Computed values

compound & symmetry & case & functional & V/N [A^3/atom] & experiment \\
\hline
Ti2RuFeO6 & R3 & at 3 GPa & DFT-PBEsol & 9.5 & - \\
Cd1 O6 Sc2 Sn1 & P-6m2, hexagonal & - & DFT-r2SCAN & 13.3 & - \\
CuAu-ordered InGaSb2 & P-4m2, tetragonal & +2% isotropic strain within the (001) plane & RPBE & 34.8 & - \\
palladium(II) selenide (PdSe) & P63/mmc, hexagonal & -1% axial strain in the [0001] direction & DFT-PBEsol & 18.1 & unstrained PdSe (P42/mbc): volume = 19.50 Å³/atom (153 K, diffraction) \\